Computed values

reaction SiH3N(CH3)2(g) + SiHCl3(g) → SiH3SiCl3(g) + HN(CH3)2(g) | PBE0-D3(BJ)//ωB97X-D3(BJ) (remark: not checked against measurements) | ΔH_rxn at 298 K 32.9 kJ/mol
sublimation Al2(C6H11O)2Cl4(s) → Al2(C6H11O)2Cl4(g) (C6H11O has SMILES [O-]C1CCCCC1), molecular solid, P-1, 1 f.u. per primitive cell | r2SCAN+rVV10//rev-vdW-DF2 (remark: the same calculation in rev-vdW-DF2 missed its lab check on differences between like compounds) | electronic sublimation energy (no vibrational corrections) 144.7 kJ/mol | heat of sublimation at 298 K 141.1 kJ/mol
an antiparallel bilayer of PtSe2 with its upper layer shifted 1/6 of the cell's long diagonal from AbC CbA stacking, sites lettered from the bottom, anions in capitals, AbC AcB is at 1/3 | r2SCAN+rVV10 (remark: not checked against measurements) | total energy minus that of the AbC AcB-stacked structure 74.15 meV per unit cell | interlayer separation measured between the facing planes of atoms 3.510 Å | electrostatic potential jump from the vacuum below to the vacuum above 11.3 mV
gaseous SO2H2, name: dihydridodioxosulfur | ωB97X-D3(BJ) | central atom–ligand distance d(S–O) 1.430 Å | central atom–ligand distance d(S–H) 1.358 Å | H-S-H bond angle 99 degrees | angle H-S-O 108 degrees | O-S-O bond angle 123 degrees
substitutional Pt on the Ti site in amorphous Ti42C17N41, average over sites | PBEsol on r2SCAN geometries (remark: not checked against measurements; a learned potential made the glass; some hops don't start from their lowest state; sites were chosen for an easy hop of the host's atom) | hopping barrier to a neighbouring vacant Ti site 0.74 eV
amorphous In-Ga-Zn oxide (In:Ga:Zn = 5:1:6), O atom (of a hydroxyl; neighbours In at 2.15 Å (which has 6 O), In at 2.19 Å (6 O), In at 2.37 Å (5 O); H at 0.971 Å; 0.97 Å from the defect) at interstitial H (charge +1; as a hydroxyl; nearest metals In at 2.6 Å, In at 2.6 Å, In at 2.7 Å, In at 2.8 Å and Zn at 3.5 Å) | r2SCAN (remark: such values missed their lab check; a learned potential made the glass; includes a lasting rearrangement of the glass) | ¹⁷O C_Q -6.88 MHz | asymmetry ηQ of the quadrupole coupling tensor 0.27
deprotonation of [Mn(OH)3(H2O)3] to [Mn(OH)4(H2O)2]⁻ and H⁺ in aqueous solution | r2SCAN-D4/SMD//B3LYP-D4 with no outer waters and a literature proton hydration energy (remark: the same calculation in ωB97M-V/SMD missed its lab check; the method's mean absolute error on like measurements is 4.0 log units; a structure keeps a stray imaginary mode) | pKa (25 °C) 9.6
reaction H2O* + O* → 2 OH* on Si-terminated tetragonal WSi2(112) | RPBE//rev-vdW-DF2 (remark: the surface itself rearranges; a lower minimum lies just before the saddle; the top lies below the separated reactants or products) | activation barrier from reactants adsorbed at infinite separation -0.21 eV
H2S adsorption on the pristine WC(0001) slab with W termination, molecular adsorbate, areal density 1.14 nm⁻² | r2SCAN+rVV10 (remark: at best metastable, as a reacted form is lower in r2SCAN+rVV10) | closest bonding distance of adsorbate S to surface W 2.44 Å | largest S-H bond length change upon adsorption 0.036 Å
gaseous SF4Cl⁺, singlet, cation of: chlorotetrafluorosulfur | ωB97X-D3(BJ) | net atomic charge of sulfur in the Hirshfeld scheme 0.68 e | minimum Hirshfeld charge on a single F atom -0.02 e | highest net charge on an individual fluorine atom from Hirshfeld population analysis 0.05 e | net atomic charge of chlorine in the Hirshfeld scheme 0.27 e
initially bare Cu(110), after adsorbing 11.2 H per nm², 0.72 nm² cell | r2SCAN+rVV10 | average Bader charge, before surface modification, on surface Cu atoms that receive 2 added H 0.00 e | avg. Bader partial charge, surface Cu carrying 2 added H, after modification 0.25 e | pre-modification average Cu–Cu back-bond distance (bonds that remain unbroken) at surface Cu sites that bind 2 added H 2.474 Å | average backbond length to Cu after the modification for surface Cu bound to 2 of the added H (intact backbonds only) 2.519 Å
In-Ga-Zn oxide (amorphous, 1:1:4 metal atomic ratio), Zn atom (neighbours O at 1.96, 1.97, 1.99 and 2.06 Å; nearest metal Zn at 3.03 Å; 4.07 Å from the defect) at an O vacancy (charge +1; the missing O was bonded to 1 In, 1 Ga and 1 Zn; nearest metals In at 1.9 Å, Zn at 2.2 Å, Ga at 2.8 Å, Zn at 3.1 Å and Zn at 3.3 Å) | LAK on r2SCAN geometries (remark: a learned potential made the glass; it may ionize in a larger cell; this form is never the stable one in HSE06) | s contribution to the local spin moment in the PAW sphere 0.004 electrons | p-orbital spin population in the atom's PAW sphere 0.002 electrons | d-projected spin population within the atomic PAW sphere -0.001 electrons
the reaction Rh(cod)Cp(g) + 1/4 CH3CH2OH(g) → Rh(s) + cod(g) + CpH(g) + 1/4 CH2CO(g), cod: 1,5-cyclooctadiene | CCSD(T) with measured sublimation enthalpies | ΔH(298 K) of reaction 0.84 eV
MIM structure with a monoclinic HfO2(010) dielectric and TiN(001) electrodes, O atom (bonded to 3 Hf at 2.06 to 2.25 Å and 1 La at 2.38 Å; bonded to the added La; 4.4 Å into the monoclinic HfO2(010) from the electrode's outer plane) at La on Hf's site (2.8 Å into the monoclinic HfO2(010) from the electrode's outer plane) in a stack | PBEsol ΔSCF on r2SCAN geometries (remark: atoms' shifts narrowly missed their lab check; one small model of the interface; the stack has a lower, rebuilt form) | XPS binding-energy shift of O 1s from the same atom's defect-free value -0.34 eV | initial-state part of the defect-induced O 1s BE shift (same atom, with vs. without the defect) -0.33 eV | final-state relaxation contribution to the O 1s BE shift vs. the same atom with no defect -0.01 eV
OH-terminated amorphous SiO2 (4.1 OH nm⁻²), Si atom (in C3H9Si; bonded to 3 C, and to O of the surface) of the adsorbed product of the step O-H* + SiMe3Cl → O-SiMe3* + HCl, areal coverage of 0.69 per square nanometer | r2SCAN on r2SCAN+rVV10 geometries (remark: one small patch, and a learned potential made the glass; the surface is metastable, as it has a lower form; the product may have lower forms) | Si Bader charge (ground state) 2.90 e | final-state partial charge on Si from Bader analysis, including the charge of the core hole 2.16 e | Bader electrons gained by the adsorbate upon core-hole creation (overestimates the charge transfer) 0.19
amorphous Al2O3 surface with an OH density of 7.2 nm⁻², bis(ethylcyclopentadienyl)ruthenium adsorbed on a full inhibitor layer of acetic acid (bound by AcOH + OH* → C2H3O2* + H2O; 5.4 per nm²), less one molecule per cell,, 1.11 nm² supercell, gas pressure 10 Pa | transition-state theory on ωB97M-V//r2SCAN+rVV10 (remark: not checked against measurements; one patch of a glass that a learned potential made; the reference layer relaxed to a lower form; the slab has a lower form; with estimated vibrations) | log10(equilibrium coverage) of the molecularly adsorbed species at 250 °C, as a fraction of sites and with reactions neglected -5.8
gas-phase reaction GeMe → Ge + Me | PBE0-D3(BJ) | bond-breaking enthalpy at 298 K 250.7 kJ/mol | reaction entropy change at 298 K, 1 bar 107 J/(mol K)
Σ33 (225)[1-10] symmetric tilt grain boundary in fcc Au | r2SCAN + Landauer transport (remark: this method missed its lab check; may include another fault beside the boundary; a lower structure may exist; may depend on the cell's size; the boundary changed form in its last relaxation) | resistance-area product 0.137 fΩ m² | ⟨R⟩, average electron reflection probability 10.7 % | conductance per area from the Landauer formula 0.7800 ×10¹⁵ S/m²
gaseous phenol, O atom (bonded to H and C), gas phase, single molecule | HSE06 ΔSCF on r2SCAN+rVV10 geometries | O 1s XPS binding energy on the vacuum scale with single-line experimental calibration 539.32 eV | EB(O 1s) − EB(O 1s of O bonded to 2 H in gas-phase H2O) -0.58 eV
gaseous IrH(CO)2⁺, doublet, cation of: dicarbonylhydridoiridium | ωB97X-D3(BJ) | net atomic charge of iridium in the Hirshfeld scheme 0.46 e | net atomic charge of hydrogen in the Hirshfeld scheme 0.06 e | Hirshfeld fragment charge of each CO ligand 0.24 e | unpaired spin population on iridium from Hirshfeld analysis 0.98 | unpaired spin population on hydrogen from Hirshfeld analysis 0.00 | Hirshfeld spin population on each CO ligand 0.01
hexagonal lutetium ruthenium boride (LuRu3B2) (P6/mmm, hexagonal) | r2SCAN (remark: the lattice has imaginary phonons at 295 K in one or more functionals) | length of lattice vector a 5.4421 Å | c-axis lattice parameter 3.0056 Å [measured: a = 5.439, c = 3.016 Å (diffraction)]
monoclinic HfO2 (P21/c, monoclinic), complex of N at an interstitial site and H at an interstitial site, charge +1, spin 1/2, about C1 symmetry, nucleus: Hf with 7 O at 2.05 to 2.33 Å and 1 N at 2.18 Å, 2.18 Å from the atom with the most spin | PBEsol on HSE06 geometries (remark: this charge is never the stable one) | Voronoi spin population of the atom -0.004 electrons
amorphous InGaZnO4 of low density (5.53 g/cm³), O atom (bonded to 3 In and 1 Ga; 3.15 Å from the defect) at interstitial H (charge -1; as a hydroxyl; nearest metals Ga at 2.4 Å, In at 2.8 Å, In at 2.8 Å, Ga at 2.9 Å and Zn at 2.9 Å) | r2SCAN (remark: such values missed their lab check; a learned potential made the glass; it may ionize in a larger cell; metals trap two of the electrons, and in HSE06 such forms are almost never as stable as charge +1; includes a lasting rearrangement of the glass) | ¹⁷O C_Q 2.62 MHz | asymmetry ηQ of the quadrupole coupling tensor 0.28
Si-I, complex of Co at an interstitial site and substitutional Ge, charge +1, spin 1, about C2v symmetry, nucleus: Si with 3 Si at 2.35 Å and 1 Ge at 2.39 Å, 4.58 Å from the atom with the most spin, mean of 2 alike | r2SCAN on HSE06 geometries | Voronoi spin population of the atom 0.009 electrons
acid hydrolysis of the Si–C bond in Si(OH)2F-CH2SiH3 (a cluster model of SiC or SiCO) by H3O⁺ in aqueous solution, 1 M etchant, +3 explicit H2O, direct reaction, no adduct formed | ωB97M-V/C-PCM//B3LYP-D4 (remark: this method missed its lab check; probably too high, as the hydronium must stay beside the bond) | overall free-energy barrier ΔG‡ (25 °C, largest climb from the reactants or any earlier minimum) 169.7 kJ/mol | decadic logarithm of the Eyring–Polanyi rate per bond in s⁻¹ at 25 °C with etchant at 1 mol dm⁻³ -16.9
gaseous InMe(NCO), name: (isocyanato)(methyl)indium | ωB97M-V//ωB97X-D3(BJ) | In 5s contribution to the orbital from which the electron is removed in vertical ionisation 34 % | In 5p contribution to the orbital from which the electron is removed in vertical ionisation 26 % | C 2p contribution to the orbital from which the electron is removed in vertical ionisation 20 % | N 2p contribution to the orbital from which the electron is removed in vertical ionisation 7 % | portion of the vertically ionised orbital falling outside the shells occupied in the free atoms 6 % | root-mean-square (RMS) radius of the orbital from which the electron is removed in vertical ionization 2.1 Å
cubic titanium carbide (TiC) (Fm-3m, cubic), Co dopant on a Ti site | r2SCAN (remark: not checked against measurements) | Co impurity formation energy, referenced to bulk Co and bulk Ti 4.53 eV
hexagonal Ru (P63/mmc, hexagonal), 1/3[-12-10](10-10) slip, 3% compressive strain normal to the plane, including the work done against the constant normal stress | LDA on r2SCAN geometries (remark: not checked against measurements) | unstable stacking fault energy γ_usf with in-plane relaxation also allowed 1605 mJ/m²
amorphous In-Ga mixed oxide with a molar In-to-Ga ratio of 1:5, Ga atom (neighbours O at 1.85, 1.85, 1.88 and 1.90 Å; nearest metal Ga at 3.00 Å; 2.34 Å from the defect) at an O vacancy holding one H (charge 0; as H on metal; the missing O was bonded to 1 In and 3 Ga; nearest metals Ga at 1.9 Å, Ga at 2.1 Å, In at 2.3 Å, Ga at 2.3 Å and In at 3.5 Å) | HSE06 on r2SCAN geometries (remark: a learned potential made the glass; it may ionize in a larger cell; this form is never the stable one in HSE06) | s contribution to the local spin moment in the PAW sphere 0.004 electrons | p-orbital spin population in the atom's PAW sphere 0.006 electrons | d-projected spin population within the atomic PAW sphere 0.003 electrons
gaseous RuI(CO)3, name: tricarbonyliodoruthenium | binary-encounter-Bethe (BEB) theory on Hartree-Fock orbitals with an ωB97M-V threshold (remark: not checked against measurements; Hartree-Fock's electronic state may differ from DFT's) | electron-impact total ionization cross section (TICS) at 10 eV 0.839 Å² | electron-impact total ionization cross section (TICS) at 12 eV 2.13 Å² | electron-impact total ionization cross section (TICS) at 15 eV 4.36 Å² | electron-impact total ionization cross section (TICS) at 20 eV 7.43 Å² | electron-impact total ionization cross section (TICS) at 30 eV 12.5 Å² | electron-impact total ionization cross section (TICS) at 50 eV 16.6 Å²
Cl⁻ formation from gaseous TaCl2(OH) by electron-induced ion-pair dissociation, leaving TaCl(OH)⁺ | r2SCAN-D4//ωB97X-D3(BJ) (remark: not checked against measurements; a ground state's spin is unsure) | thermodynamic threshold energy at 0 K 8.61 eV
the fourth transition state in the aqueous cleavage of the Hf-N bond of Hf(NH2)3-NHHf(NH2)3 (a cluster model of a nitrogen-rich nitride of Hf) by H3PO4, 3 further explicit waters, etchant at 1 mol/L, a path on which the metal first binds the new group; at this point: H transfer | B3LYP-D4/C-PCM | Hf-N bond distance (bond to the leaving group) 2.331 Å | imaginary frequency magnitude 755 1/cm